Simulation summary

Within HSE06@PBE, hexagonal ZnS (ε_[0001] = -1%, uniaxial) is found to have a calculated Eg of 3.55 eV. As measured, unstrained ZnS (2H, P63mc) has a band gap of 3.91 eV (2 K, gap at Gamma).
L21 AlPd2Sc was studied in PBEsol, where its incompressibility equals 146 GPa.
Within PBE, TaTi2ZrN4 (P4mm) is found to have a cell volume per atom of 10.6 Å3/atom.
InAuPdSn (P3m1) was studied in PBEsol, where its orientation-averaged ρλ product equals 9.465 10⁻¹⁶ Ω m², its (ρλ)_ab equals 8.174 10⁻¹⁶ Ω m², its c-axis resistivity scaling figure of merit (ρ0λ) equals 13.84 10⁻¹⁶ Ω m² and its ν_VRH equals 0.399.
Within PBEsol, Pt2TeS (Fmmm) (remark: doubtful) is found to have a cell volume per atom of 21.9 Å3/atom.
Within PET-OMAD-S+D3(BJ) (machine-learned potential), MgSrO2 (P4/mmm) is found to have a cell volume per atom of 13.4 Å3/atom.
Within PBE, TaHfC2 (P4/mmm) is found to have a cell volume per atom of 11.6 Å3/atom.
TiGeSb (P4/nmm) was studied in PBEsol, where its cell volume per atom equals 18.3 Å3/atom. When TiGeSb (P4/nmm) is measured, the volume is 18.76 Å³/atom (295 K, diffraction).
Within PBEsol, wurtzite ZnO (ε_[0001] = +1.5%, uniaxial) is found to have a length of lattice vector a of 3.215 Å, a lattice constant c of 5.294 Å, a calculated density of 5.704 g/cc, a mean nearest-neighbor separation of 1.972 Å, a minimum first-shell distance around Zn of 1.972 Å and a longest Zn bond length in the first coordination shell of 1.979 Å. As measured, unstrained ZnO (P63mc) has a = 3.249, c = 5.206 Å. As measured, unstrained ZnO (hexagonal, P63mc) has a density of 5606 kg/m³ (293 K).
Within PBEsol, w-AlN ((0001) plane strained biaxially by -1%) is found to have a lattice strain Δd/d0 of the (0001) planes of 0.585 %.
Within SevenNet-l3i5+D3(BJ) (machine-learned potential), rhombohedral NaN3 is found to have an enthalpy of formation of -0.23 eV atom⁻¹. Experiment gives it a formation enthalpy of 21.7 kJ/mol (298.15 K).
InB3N4 (P-43m) was studied in PET-OMat-S (machine-learned potential) (remark: without LO-TO splitting), where its ω_max(Γ) equals 952 1/cm.
Na2Te (Fm-3m) (-1.6% uniaxial strain along [110]) was studied in PBEsol, where its polycrystalline longitudinal sound velocity equals 3.442 km s⁻¹, its polycrystalline shear wave velocity equals 1.942 km s⁻¹ and its ΘD (elastic) equals 203.8 K.
Within PBEsol, Al5RhMo2 (P4/mmm) is found to have an incompressibility of 161 GPa.
zinc-blende SiGe (F-43m) was studied in PBEsol, where its length of lattice vector a equals 5.538 Å, its calculated density equals 3.939 g/cc, its mean nearest-neighbor separation equals 2.398 Å, its minimum first-shell distance around Ge equals 2.398 Å and its longest Ge bond length in the first coordination shell equals 2.398 Å.
Within PBEsol, rock-salt TiN (Fm-3m) (biaxially strained by +1% in the (110) plane, cell otherwise fixed) is found to have a λep of 0.710 and a conduction-electron mean free path at room temperature of 3.945 nm.